compound  symmetry  case  method  remark  result  lab value
In3Al3PSb5  P3m1, no. 156  -  LDA  -  crystallographic density D_x 4.974 g/cc; mean nearest-neighbour distance 2.647 Å; lattice parameter a 4.370 Å; lattice parameter c 21.50 Å; mean distance d_avg of the 4 nearest atoms from the In site 2.728 Å  -
delta′-NbN  P63/mmc  started as P63/mmc (form 2)  GGA-PBE  -  crystallographic density D_x 8.335 g/cc; mean nearest-neighbour distance 2.209 Å; lattice parameter a 2.976 Å; lattice parameter c 5.553 Å; shortest interatomic distance involving Nb 2.209 Å  a = 2.968, c = 5.535 Å (δ', anti-NiAs type, nominal formula, NbNx); NbN (phase not stated): density 8.41 g/cm³ (X-ray)
SnGeSe2  -  sheet, +1.5% biaxial strain in its plane  HSE  -  ionization energy 5.28 eV  -
TiVO4  Pc, no. 7  -2.25% axial strain along [010] at fixed cross-section  GGA-PBEsol  -  magnetic moment 0.17 μ_B/atom  -
MgI2  -  free-standing 2D crystal, in-plane uniaxial ε = +1.6%, ⊥ shortest lattice translation  vdW-DF-cx  -  E_strain 1.268 meV per atom; σ_2D (uniaxial, tensile positive) 0.489 N/m  -
Hf2Zr3VN6  C2, no. 5  +3% [010] uniaxial strain  GGA-PBE  -  D(E) averaged from about 0.4 eV below to about 0.4 eV above E_F 0.369 states/eV per atom  -
Sc2GeSiO7  Cm, no. 8  -  PBE0  -  calculated minimum direct band gap 7.274 eV  -
MoSi2-type AlAu2  I4/mmm, no. 139  -  r²SCAN  -  cell volume per atom 16.4 Å³ per atom  -
ordered Ta0.5Nb0.5Co3  P-6m2, no. 187  +1.2% [0001] uniaxial strain  PW91  -  D(E) averaged from about 0.2 eV below to about 0.2 eV above E_F 0.921 states/eV per atom  -
TiNbRu2  Fm-3m  -  r²SCAN  doubtful  D(E) averaged from about 0.2 eV below to about 0.2 eV above E_F 0.779 states/eV per atom  -
Hf2ZrNb2N5  Immm, no. 71  biaxially strained by +0.75% in the (001) plane  GGA-PBEsol  doubtful: the k-mesh, or the interpolation on it, may be too coarse  D(E) averaged from about 0.2 eV below to about 0.2 eV above E_F 0.453 states/eV per atom  -
In3AlB2N6  Amm2, no. 38  cell parameters taken from Ga3AlB2N6  rev-vdW-DF2  -  mean nearest-neighbour distance 1.615 Å; mean distance d_avg of the 3 nearest atoms from the In site 1.897 Å  -
ordered PbS0.5Se0.5  -  free-standing 2D crystal, both in-plane lattice constants changed by +0.5%  GGA-PBE  doubtful  electron effective mass m* 0.16 m0  -
Fe3Co2Mn  P-3m1, no. 164  -  GGA-PBEsol  -  magnetic moment 2.15 μ_B/atom  -
Mg2CdZnO4  P3m1, no. 156  at 1.5 GPa  PBE+U  -  calculated minimum direct band gap 1.024 eV  -
Zn2SeTe  P3m1  +3% biaxial strain in the (0001) plane, other dimensions held  Stillinger-Weber (force field)  without LO-TO splitting  highest Γ-point phonon frequency 295 cm-1  -
CaMgOS  Cm, no. 8  -  MACE-MPA-0+D3(BJ) (machine-learned potential)  -  Θ_D (elastic) 352.3 K  -
NaCoZr2F11  C2/m, no. 12  -  GGA-PBEsol  -  minimum distance from F to its nearest neighbors 1.944 Å; longest F bond length in the first coordination shell 2.505 Å  -
wurtzite CuH  -  biaxially strained by +2% in the (10-10) plane  HSE  -  calculated electronic band gap 1.40 eV  -
ordered CsI0.5Br0.5  Fm-3m, no. 225  -  GGA-PBEsol  doubtful  reciprocal of the direction-averaged inverse hole effective mass 1.028 m0  -
Cs2NaAlCl6  Fm-3m, no. 225  -  LAK  -  cell volume per atom 26.9 Å³ per atom  -
AuIn2Sb2  P-1, no. 2  -  GGA-PBEsol  -  D(E) averaged from about 0.2 eV below to about 0.2 eV above E_F 0.394 states/eV per atom  -
TiMoN2  P-6m2  -  PET-MAD-S 1.6 (machine-learned potential)  -  cell volume per atom 9.9 Å³ per atom  -
HfZrN2  P-6m2  +1% uniaxial strain along [1-100], other dimensions held  optB86b-vdW  -  D(E) averaged from about 0.2 eV below to about 0.2 eV above E_F 0.266 states/eV per atom; E_strain 1.729 meV per atom; axial stress under uniaxial loading (tensile positive) 4.956 GPa  -
Ga8Te3Se3S2  Cm, no. 8  +1.5% [010] uniaxial strain  SevenNet-0+D3(BJ) (machine-learned potential)  -  E_strain 0.972 meV per atom; axial stress under uniaxial loading (tensile positive) 0.791 GPa  -
CdGeI4  -  free-standing 2D crystal  GGA-PBEsol  -  lattice parameter a 4.212 Å; unit-cell parameter b 7.264 Å; mean nearest-neighbour distance 2.976 Å; thickness t measured between outermost atomic centres 3.466 Å  -
Mg2Pd3O8  P6_3mc, no. 186  strained +1.12% in shear between [1-100] and [0001]  GGA-PBEsol  -  mean nearest-neighbour distance 1.980 Å; minimum distance from Pd to its nearest neighbors 1.976 Å; longest Pd bond length in the first coordination shell 2.030 Å  -
CuGa2SiN4  P-6m2  -  GGA-PBEsol  -  cell volume per atom 10.3 Å³ per atom  -
Nb5Sn3  I4/mcm  -  PET-OMAD-S (machine-learned potential)  -  cell volume per atom 19.0 Å³ per atom  -
CsCl-type NiTi  -  -  CHGNet 0.3.0 (machine-learned potential)  -  cell volume per atom 13.6 Å³ per atom  NiTi (P21/m): volume 13.70 Å³/atom (diffraction)
Ba2ZrTiO6  Amm2  +1% uniaxial strain along [100]  rigid-ion Morse (force field)  doubtful  cell volume per atom 13.9 Å³ per atom  -
orthorhombic BaCl2  Pnma, no. 62  -  PBE+D3(BJ)  without LO-TO splitting  highest Γ-point phonon frequency 203 cm-1  -